Ca2OsC (space group Immm) was studied in r2SCAN+rVV10, where its formation energy from the elements equals 0.06 eV atom⁻¹.
TlLuS₂ (space group P6₃/mmc) was studied in r2SCAN+rVV10, where its formation energy from the elements equals -1.69 eV atom⁻¹.
Within r2SCAN+rVV10, KLa₂GaS₅ (space group I4/mcm) is found to have a formation energy from the elements of -1.92 eV atom⁻¹.
Tl₃AlF₆ (space group I4/m) was studied in DFT-PBE, where its formation energy from the elements equals -2.50 eV atom⁻¹.
SrI₂ (space group Pnma) was studied in HSE06+D3, where its formation energy from the elements equals -1.93 eV atom⁻¹. Experiment gives SrI2 (Pbca) a formation enthalpy of -561.49 kJ/mol (single crystal, 298.15 K, solution calorimetry).
Within r2SCAN+D3, ZrI₃ (space group P6₃/mcm) is found to have a formation energy from the elements of -1.11 eV atom⁻¹. When ZrI3 (P63/mcm) is measured, the formation enthalpy is -431 kJ/mol, or -1.12 eV/atom (hexagonal).
IrTeBr (space group P3̄m1) was studied in r2SCAN+D4, where its formation energy from the elements equals -0.32 eV atom⁻¹.
Na3BaBiO5 (space group C2/m) was studied in r2SCAN+rVV10, where its formation energy from the elements equals -1.81 eV atom⁻¹.
Within r2SCAN+rVV10, TiPtAs (space group P6̄2m) is found to have a formation energy from the elements of -0.77 eV atom⁻¹.
GdCu3S3 (space group R-3) was studied in DFT-r2SCAN, where its formation energy from the elements equals -1.00 eV atom⁻¹.
Within DFT-r2SCAN, MoAu2 (space group Immm) is found to have a formation energy from the elements of 0.32 eV atom⁻¹.
Y₂Fe₃Ga₃Se₁₂ (space group P6₃) was studied in DFT-r2SCAN, where its formation energy from the elements equals -0.87 eV atom⁻¹.
Within r2SCAN+rVV10, NaC8 (space group P2/m) is found to have a formation energy from the elements of 0.03 eV atom⁻¹.
Zr₆SnBAs (space group P6̄) was studied in DFT-r2SCAN, where its formation energy from the elements equals -0.71 eV atom⁻¹.
RbMnClF4 (space group P4/mmm) was studied in r2SCAN+U, where its formation energy from the elements equals -2.38 eV atom⁻¹.
Within DFT-r2SCAN, NaLiNiP₂ (space group Cmcm) is found to have a formation energy from the elements of -0.57 eV atom⁻¹.
Within DFT-r2SCAN, Ce₂MnN₃ (space group Immm) is found to have a formation energy from the elements of -1.48 eV atom⁻¹. As measured, it has a formation enthalpy of -928 kJ/mol (oxide-melt drop solution calorimetry).
LaMnNi₄ (space group Cccm) was studied in DFT-r2SCAN, where its formation energy from the elements equals -0.25 eV atom⁻¹. Experimentally, LaMnNi4 (P6/mmm) has a formation enthalpy of -32 kcal/mol (298 K, aluminum solution calorimetry).
BaAu (space group Pm-3m) was studied in DFT-PBE, where its formation energy from the elements equals -0.71 eV atom⁻¹.
Within DFT-r2SCAN, LuAgSn (space group P63mc) is found to have a formation energy from the elements of -0.55 eV atom⁻¹.
Within DFT-r2SCAN, K2(BF4)F (space group P-421m) is found to have a formation energy from the elements of -2.96 eV atom⁻¹.
AgAu₂InI₆ (space group I4̄) was studied in DFT-PBE, where its formation energy from the elements equals -0.26 eV atom⁻¹.
Within DFT-r2SCAN, SrGaSi (space group P6̄m2) is found to have a formation energy from the elements of -0.55 eV atom⁻¹.
Within DFT-r2SCAN, K2HP3O9 (space group P1) is found to have a formation energy from the elements of -2.23 eV atom⁻¹.
HgFe₂NbO₆ (space group P1̄) was studied in r2SCAN+U, where its formation energy from the elements equals -1.90 eV atom⁻¹.
Within DFT-r2SCAN, SrMg₂MnH₈ (space group P3̄m1) is found to have a formation energy from the elements of -0.36 eV atom⁻¹.
FeCoNi₂Al₄ (space group P4/mmm) was studied in DFT-r2SCAN, where its formation energy from the elements equals -0.53 eV atom⁻¹.
Within DFT-PBEsol, Ba2Pd4GaSn (space group Pmm2) is found to have a formation energy from the elements of -0.69 eV atom⁻¹.
Within DFT-PBE, SnS₂O₇ (space group Cc) is found to have a formation energy from the elements of -1.26 eV atom⁻¹.
Within DFT-r2SCAN, BaPbHgF₆ (space group P3m1) is found to have a formation energy from the elements of -2.76 eV atom⁻¹.
HeAlF₃ (space group Fd3̄m) was studied in r2SCAN+rVV10, where its formation energy from the elements equals -3.08 eV atom⁻¹.
Within DFT-PBE, RbInSe2 (space group I4/mcm) is found to have a formation energy from the elements of -0.90 eV atom⁻¹.